DFT results

Task: estimate the DFT-PBEsol result for cobalt metal (space group Fm3̄m, #225).
Answer: elastic constant C12 196.1 GPa, elastic constant C44 163.2 GPa, largest spin moment on one atom 1.630 μB, Poisson's ratio (Hill average) 0.295, longitudinal speed of sound in a polycrystal 6.469 km/s and transverse speed of sound in a polycrystal 3.489 km/s
As measured, Co (Fm-3m) has a C12 of 160 GPa (298 K), a C44 of 92 GPa (298 K) and a Poisson's ratio of 0.337 (β (fcc), 298 K). As measured, Co (P63/mmc) has a transverse speed of sound of 3000 m/s, or 3 km/s. As measured, Co (cubic close-packed (fcc), nanocrystalline, Fm-3m) has an ordered moment of 1.8 μB (film, 21.6 nm, for Co, 300 K, SQUID magnetometry). As measured, Co (fcc + hcp) has a longitudinal speed of sound of 5.749 km/s (polycrystal, cast, mixed 33% fcc and 67% hcp).

Task: estimate the DFT (LDA) result for nickel (space group Fm3̄m, #225).
Answer: elastic constant C12 205.0 GPa, elastic constant C44 153.4 GPa, largest spin moment on one atom 0.601 μB, Poisson's ratio (Hill average) 0.307, longitudinal speed of sound in a polycrystal 6.417 km/s and transverse speed of sound in a polycrystal 3.387 km/s
Measurements on it find a C12 of 147 GPa (cubic, single crystal, 298 K), a C44 of 118 GPa (fcc, single crystal, 298 K), an ordered moment of 0.6 μB (for Ni, reduced to saturation at 0 K), a Poisson's ratio of 0.31 (293 K), a longitudinal speed of sound of 5700 m/s (293 K) and a transverse speed of sound of 2960 m/s (from measured elastic properties).